LiTaO3 [R-3c, No. 167] was studied in PW91, where its calculated direct band gap equals 3.240 eV. In the lab, LiTaO3 (R3c) shows a smallest direct gap of 4.9 eV (298 K).
Fe2Pt3 [R-3m, No. 166] (-0.5% biaxial strain in the (0001) plane) was studied in DFT (LDA), where its magnetic moment per atom equals 1.04 Bohr magnetons per atom.
A nanosheet of SnSSe was studied in rSCAN (remark: doubtful), where its electron affinity equals 5.40 eV.
Within DFT-PBEsol, PbTi2SiO8 [P3m1, No. 156] (at 1 GPa) (remark: doubtful) is found to have a reciprocal of the direction-averaged inverse hole effective mass of 2.551 mₑ.
ordered Hf0.25Zr0.25Ti0.5O2 [C222, No. 21] was studied in DFT-PBEsol, where its atomic volume equals 12.7 Å3/atom.
Within DFT-PBEsol, In2AlAsSb2 [F222, No. 22] is found to have a maximum first-shell Al–neighbour separation r_max of 3.080 Å.
Ca7La [P-6m2] (-3% biaxial strain in the (0001) plane) was studied in LDA+SOC, where its density of electronic states g(E) within roughly 0.2 eV on either side of the Fermi level equals 1.542 states/eV per atom.
Within PBE+U, Li4Mn3AlO8 [C2, No. 5] is found to have an atomic volume of 9.2 Å3/atom.
ordered GaSe0.5S0.5 [P-6m2, No. 187] was studied in PBE+D4, where its atomic volume equals 22.8 Å3/atom.
Within DFT-PBE, a sheet of AsSbSeTe2 (on the lattice of ScSbSeTe2) (remark: doubtful) is found to have an ionization potential of 5.60 eV.
Within DFT-PBEsol, a nanosheet of ZrTi2SnS8 is found to have an ionization potential of 6.15 eV.
Within DFT-PBEsol, a nanosheet of ordered NbSe1.5S0.5 is found to have a vacuum work function of 5.69 eV.
CdZnS2 [P3m1] was studied in Stillinger-Weber (force field), where its total energy with respect to the Pm structure equals 1.36 meV/atom.
LaZn2Pt3 [Cmmm, No. 65] (+0.8% uniaxial strain along [010]) was studied in DFT-PBEsol, where its atomic volume equals 17.8 Å3/atom.
Within MACE-MPA-0 (machine-learned potential), Pb2TaSnO6 [P4/mmm, No. 123] is found to have a C44 of 46.41 GPa, a ν_VRH of 0.242, a longitudinal sound velocity vl (polycrystalline) of 3.959 km/s, a transverse acoustic velocity vT in polycrystalline form of 2.311 km/s and a Debye temperature (elastic) of 314.6 K.
La2ScFeO6 [P4/mmm, No. 123] was studied in DFT-PBEsol, where its atomic volume equals 12.0 Å3/atom.
ZrPI [P3m1] was studied in r2SCAN+rVV10, where its atomic volume equals 28.0 Å3/atom.
Within DFT-PBEsol, PbZrO3 [Pm-3m, No. 221] (at 5 GPa) is found to have a ν_VRH of 0.301, a longitudinal sound velocity vl (polycrystalline) of 6.081 km/s, a transverse acoustic velocity vT in polycrystalline form of 3.243 km/s and a Debye temperature (elastic) of 449.6 K.
Sc2CoNbO6 [C2/m, No. 12] was studied in optB88-vdW, where its max. atomic spin moment ms equals 1.954 Bohr magnetons.
Within PBE+D3(BJ), ordered MoS0.5SeTe0.5 [P3m1, No. 156] is found to have a lattice parameter along the a axis of 3.293 Å, a c of 12.76 Å, a D_calc of 7.062 g/cc and a nearest-neighbor distance averaged over all atoms of 2.520 Å.
HfSiO4 [P-421m] (at 2.5 GPa) was studied in DFT-PBE, where its reciprocal of the direction-averaged inverse hole effective mass equals 2.082 mₑ.
Within DFT-PBE, Ni3TeO6 [R3, No. 146] (spins alternating (10-10) planes) is found to have a max. atomic spin moment ms of 1.682 Bohr magnetons. In the lab, Ni3TeO6 (R3) shows an ordered moment of 2.03 μB (for Ni, neutron powder diffraction).
TaVO5 [P21/m] (at 4.5 GPa) was studied in r2SCAN+rVV10, where its calculated VBM–CBM gap equals 1.87 eV.
D022 VNi3 (at 16 GPa) was studied in DFT-PBEsol, where its density of electronic states g(E) within roughly 0.2 eV on either side of the Fermi level equals 0.637 states/eV per atom and its ⟨vF⟩ equals 2.809 10⁵ m/s.
Sr2ZrMnO6 [P4/mmm, No. 123] was studied in DFT-PBE (remark: not the ground state), where its lattice parameter along the a axis equals 4.058 Å, its c equals 7.930 Å, its D_calc equals 5.308 g/cc and its nearest-neighbor distance averaged over all atoms equals 2.117 Å.
Within DFT-r2SCAN, NiAu2Sn [F-43m] is found to have a density of electronic states g(E) within roughly 0.2 eV on either side of the Fermi level of 0.543 states/eV per atom and a ⟨vF⟩ of 6.506 10⁵ m/s.
ordered In0.5Ga0.5P0.75As0.25 [R3m, No. 160] was studied in DFT-r2SCAN, where its atomic volume equals 23.6 Å3/atom.
Within PW91, ZrNi4Zn [F-43m, No. 216] is found to have a density of electronic states g(E) within roughly 0.2 eV on either side of the Fermi level of 0.610 states/eV per atom.
CoAl2O4 [Fd-3m, No. 227] (+3.6% biaxial strain in the (001) plane) was studied in rigid-ion Morse (force field), where its atomic volume equals 9.6 Å3/atom.
rock-salt KCl (-3.6% biaxial strain in the (001) plane) was studied in DFT-PBEsol, where its calculated VBM–CBM gap equals 5.25 eV. Measurements on unstrained KCl (Fm-3m) find a band gap of 8.69 eV (ambient conditions).
Within PBE+U, Mn7ZnO12 [R-3, No. 148] is found to have a magnetic moment per atom of 1.35 Bohr magnetons per atom.
Within GW (G₀W₀@PBE), Cs2RbInF6 [Fm-3m, No. 225] is found to have a calculated VBM–CBM gap of 8.60 eV.